Computed values

When a neutral S interstitial in Pb5S4Se in C2/m, monoclinic (30 atoms per supercell) is calculated with GGA-PBEsol, the largest atomic shift in the host crystal is 1.011 Å.

We ran LDA on Sc2InN3(110) surface in I4/mmm, tetragonal (6.7 Å thick) and found that its theoretical band gap is 1.37 eV.

We ran GGA-PBE on Sc3InAlN5 in I4mm and found that its CBM effective mass is 0.26 m_0.

When a (11-20) film of SrAlGe (~11 Å thick, indexed on the ordered crystal's axes, outermost Al replaced by Zn) is calculated with GGA-PBEsol, the D(E) averaged from about 0.2 eV below to about 0.2 eV above E_F is 0.446 states/eV per atom.

When Sr3As2O8 in R-3m, rhombohedral is calculated with HSEsol, the theoretical largest spacing between adjacent energy levels near the Fermi level is 6.021 eV and the theoretical occupied-unoccupied gap is 6.021 eV.

We ran r²SCAN+D3(BJ) on a sheet of InGa3Se4 in P21/m, monoclinic (1 ML) and found that its cleaving energy is 0.26 J/m^2.

When substitutional Hg on the Al site (site 3 of 3) in D023 ZrAl3 (16.7% Hg substitution) is calculated with LDA, the D(E) averaged from about 0.4 eV below to about 0.4 eV above E_F is 0.332 states/eV per atom.

When Al(111) surface in Fm-3m, cubic (14.0 Å thick) is calculated with GGA-PBE, the mean distance to the closest neighbouring atom is 2.855 Å, the film thickness (nucleus to nucleus) is 11.74 Å and the minimum distance between any two atoms is 2.855 Å.

We ran GGA-PBE on substitutional In on the Ti site in pyrophanite (MnTiO3) in R-3, rhombohedral (1 out of 8) and found that its total magnetic moment per cell is 1.001 Bohr magnetons and its maximum local spin moment is 4.304 Bohr magnetons.

We ran BLYP on a (0001) film of Ag (thickness ≈ 12 Å, Al substituted for the outermost Ag) and found that its E_vac − E_F is 3.54 eV.

We ran GGA-PBE on a (11-20) film of KCaCO3F (thickness ≈ 8 Å, Se substituted for the outermost O) and found that its ionization potential is 4.76 eV.

When a sheet of InGaS2 in P-3m1 (3 layers) is calculated with PBEsol+D3(BJ) (remark: doubtful), the CBM depth below vacuum is 4.67 eV.

We ran GGA-PBEsol on Ge-I(111) surface (hydrogen-terminated film, 16.4 Å thick) and found that its ionization potential is 4.32 eV.

When NaBiZrTiO6 in Cm, monoclinic is calculated with GGA-PBE, the V/N is 16.5 Å³ per atom.

When a sheet of Cr2ICl5 is calculated with GGA-PBE (remark: doubtful), the ionization potential is 6.54 eV.

We ran LDA on Ta(110) surface in Im-3m, cubic (9.4 Å thick) (remark: doubtful: it includes the strain energy of another functional's geometry) and found that its γ_surf is 2.60 J/m^2. In experiments on Ta (Im-3m), the mean surface energy is 2.5 J/m² (solid-vapor, at the melting point).

We ran vdW-DF-C09 on a sheet of ScNbS2Se2 in C2/m (1 layer) (remark: doubtful: it includes the strain energy of another functional's geometry) and found that its E_form is -1.26 eV/atom.

We ran HSE06 on neutral antisite Al on the Y sublattice in InYAl2N4 in P-42m, tetragonal (32 atoms per supercell) and found that its theoretical largest spacing between adjacent energy levels near the Fermi level is 2.372 eV and its theoretical occupied-unoccupied gap is 2.372 eV.

When the (100) surface of Co2ZrSi2 in I4/mmm (5.6 Å film) is calculated with PW91, the E_vac − E_F is 4.50 eV.

We ran GGA-PBE on a (001) film of Fe2Co (~12 Å slab cut parallel to {110} of the cubic parent structure, with Ru occupying the outermost Fe sites) and found that its net magnetic moment μ is 1.53 Bohr magnetons per atom.

When alpha-SnO in P4/nmm, tetragonal is calculated with MACE-MPA-0 (machine-learned potential) (remark: doubtful: it includes the strain energy of another functional's geometry), the E_form is -1.40 eV/atom. Measurements on SnO (P4/nmm) find a formation enthalpy of -285.8 kJ/mol (298 K, Barin thermochemical tables).

We ran GGA-PBEsol on a sheet of BSb and found that its ionization potential is 4.57 eV.

We ran PET-OMat-S (machine-learned potential) on BiSb in Pm-3m, cubic and found that its ΔH_mix from the Im-3m end members Sb and Bi is -2.517 meV/atom.

When a (001) film of NbH (approximately 8 Å thick) is calculated with optB88-vdW, the E_vac − E_F is 3.81 eV.

We ran GGA-PBEsol on Mg2Sc2AlGaO8 in Pm and found that its average bond length from Ga to its 5 closest atoms is 1.926 Å and its average bond length from Al to its 5 closest atoms is 1.864 Å.

We ran SCAN on CuPt-ordered In2PAs in R3m, rhombohedral and found that its theoretical band gap is 0.32 eV.

We ran HSE06@PBE on the (001) surface of KI in Fm-3m (7.2 Å film) and found that its theoretical minimum vertical band gap is 4.869 eV. Experiment gives bulk KI (Fm-3m) a band gap of 6.3 eV (direct).

We ran LDA on TiSn3S4Te3Se in Cm, monoclinic and found that its E_form is -0.49 eV/atom.

We ran GGA-PBE on the (110) surface of B2 RuZr in Pm-3m (13.7 Å film) and found that its E_vac − E_F is 4.15 eV.

When a sheet of TaWSe4 in C2/m (3 layers) is calculated with PBE+D3(BJ), the theoretical band gap is 0.00 eV.

We ran HSE06 on substitutional Cd on the Na site in NaIO2F2 in Cmcm, orthorhombic (1 out of 4) (remark: doubtful: a missing or small moment may come from starting with too little spin, or none) and found that its theoretical largest spacing between adjacent energy levels near the Fermi level is 3.819 eV, its theoretical occupied-unoccupied gap is 0.000 eV, its total magnetic moment per cell is 0.000 Bohr magnetons and its maximum local spin moment is 0.000 Bohr magnetons.

We ran MACE-MPA-0 (machine-learned potential) on Mn2NbVO7 in Cm, monoclinic and found that its transverse sound velocity v_t of the polycrystalline aggregate is 2.575 km/s and its θ_D from the mean sound velocity is 357.2 K.